DFT results

We ran PET-OMat-S (machine-learned potential) on CsZn₄Sb₂As in P4/mmm and found that its Hill shear modulus is 11.60 GPa, its modulus of elasticity (Hill average) is 30.06 GPa, its C11 is 54.15 GPa, its C12 is 22.74 GPa, its C13 is 15.00 GPa and its C33 is 26.14 GPa.

When LuNi₄Ga₂Al intermetallic in R3̄m is calculated with SevenNet-0 (machine-learned potential), the formation enthalpy is -0.53 eV/atom.

We ran M06-SX on Cd₅HgS₄Se₂ in P3m1 and found that its calculated minimum direct energy gap is 1.384 eV.

We ran HSE06 on LaAu₂Zn₂ intermetallic in I4/mmm and found that its calculated E_g is 0.00 eV.

We ran TM on the lithium lanthanum ruthenium oxide LiLa₂RuO₆ in P2₁/c (+2.4% biaxial strain parallel to (001)) and found that its highest spin moment of any atom is 1.930 μB and its optical transition energy (median) is 5.977 eV. In the lab, unstrained LiLa2RuO6 (P21/c) shows an ordered moment of 2.2 μB (for Ru, give or take 0.2, by neutron diffraction).

We ran v2-sregTM on BaAgNiAl5 in C2 and found that its mean density of states in a window of roughly ±0.4 eV centred on E_F is 0.319 states/eV per atom.

When elemental chlorine (Cl) in Fmmm is calculated with HSE06+D3, the cell volume per atom is 34.0 A^3/atom. In experiments on Cl (Cmce), the volume is 28.35 Å³/atom (100 K, diffraction).

We ran HSE06 on powellite (calcium molybdenum oxide) (-0.8% biaxial strain parallel to (100)) and found that its calculated E_g is 5.02 eV. As measured, unstrained CaMoO4 (I41/a) has a band gap of 4.76 eV (single crystal, optical absorption edge).

We ran HSE06 on In2S3 in R-3c and found that its calculated E_g is 1.41 eV. Experiment gives In2S3 (I41/amd) a band gap of 2.1 eV.

We ran r²SCAN on ScAuIn₅ intermetallic in P4/mmm (uniaxially strained by -2% along [001]) and found that its cell volume per atom is 23.3 A^3/atom.

We ran evGW@r²SCAN on BiSbS₃ in C2/m (same cell size and shape as BiSbSe₃) and found that its calculated minimum direct energy gap is 1.769 eV.

We ran LDA on uranium monoarsenide (UAs) in P6₃/mmc and found that its total magnetic moment per atom is 1.32 μB per atom.

We ran r²SCAN on Ni5Al in Pmmn and found that its unit-cell edge length a is 3.520 angstrom, its unit cell dimension b is 7.444 angstrom, its unit-cell parameter c is 4.953 angstrom, its calculated density is 8.200 g/cm³ and its average distance from each atom to its closest neighbor is 2.455 angstrom.

When Hf₄FeZn₃ intermetallic in P4/mmm (ferromagnetic) is calculated with PBEsol, the polycrystalline shear wave velocity is 2.057 km/s and the Debye temperature derived from elastic moduli is 268.5 K.

When cubic Hf3N4 in I-43d (-3% biaxial strain in the (110) plane) is calculated with DD-r²SCANH+SOC, the calculated minimum direct energy gap is 1.819 eV. As measured, unstrained Hf3N4 (cubic (c-Hf3N4), I-43d) has a band gap of 1.8 eV.

We ran PET-MAD-S 1.6+D3(BJ) (machine-learned potential) on the sodium cadmium indium sulfide NaCd₂InS₄ in I4̄2m and found that its Hill shear modulus is 11.12 GPa, its modulus of elasticity (Hill average) is 31.07 GPa, its C11 is 64.19 GPa, its C12 is 46.90 GPa, its C13 is 47.18 GPa and its C33 is 50.63 GPa.